Computed values

Calculations on cubic HfRh₃ (Pm-3m) with r2SCAN+rVV10 yield a density of states within about 0.2 eV of the Fermi level of 0.781 states/eV per atom, a mean Fermi velocity of 4.718 10⁵ m/s, a shear modulus (Hill average) of 131.8 GPa, a Young's modulus (Hill average) of 336.1 GPa, an elastic constant C11 of 371.5 GPa and an elastic constant C12 of 188.1 GPa.
With PBEsol, we obtain for Co (Fm-3m) (spins alternating (001) planes) (remark: doubtful) an energy relative to the ferromagnetic start of 129.5 meV per Co atom.
With PBEsol, we obtain for orthorhombic InAl₅P₂As₄ (Pmm2) (+2.4% biaxial strain in the (010) plane, other dimensions held) a mean distance to the nearest neighbour of 2.474 Å, a shortest distance from In to its first shell of neighbours of 2.562 Å and a longest distance from In to its first shell of neighbours of 2.632 Å.
With PBEsol, we obtain for BaY2Zr (P-6m2) (remark: without LO-TO splitting) a highest zone-center phonon frequency of 168 cm⁻¹.
With GW (G0W0@PBE), we obtain for orthorhombic ordered GeS₀.₅Se₀.₅ (Pmn2₁) a calculated band gap of 1.4 eV. In the lab, GeS0.5Se0.5 (alloy, Pnma) shows a band gap of 1.38 eV (polarised absorption and photoreflectance).
With PBE, we obtain for rhombohedral B₆N₅P (R3) (-1.2% biaxial strain in the (0001) plane) a hole mass (harmonic mean over directions) of 0.782 m_e.
With r2SCAN, we obtain for monoclinic Ge₇Se₆Te (C2/m) (at 3 GPa) a lattice constant a of 17.22 Å, a lattice constant b of 3.953 Å, a lattice constant c of 9.657 Å, a density of 6.045 g/cm³, a mean distance to the nearest neighbour of 2.756 Å and a change in volume of -4.625 %.
With PBE+D3, we obtain for Cd4SeTe3 (I-42m) a calculated smallest direct gap of 0.576 eV.
With LDA, we obtain for tetragonal cesium superoxide (I4/mmm) (+1% biaxial strain in the (001) plane) a density of states within about 0.2 eV of the Fermi level of 2.093 states/eV per atom, a mean Fermi velocity of 1.071 10⁵ m/s, an energy relative to the unstrained cell of 1.038 meV/atom and a mean in-plane stress, positive in tension of 0.747 GPa.
Calculations on PdP2 (C2/c) with PBEsol yield a formation energy of -0.5 eV per atom.
With PET-OMat-S (machine-learned potential), we obtain for trigonal ordered Mg₀.₇₅Hg₀.₂₅S (P3m1) a shear modulus (Hill average) of 18.31 GPa, a Young's modulus (Hill average) of 49.31 GPa, an elastic constant C11 of 79.74 GPa, an elastic constant C12 of 45.30 GPa, an elastic constant C13 of 38.15 GPa and an elastic constant C33 of 80.39 GPa.
Calculations on a 2D sheet of ordered W₀.₅Mo₀.₅S₂ with PBEsol (remark: doubtful: it includes the strain energy of another functional's geometry) yield a formation energy of -0.9 eV per atom.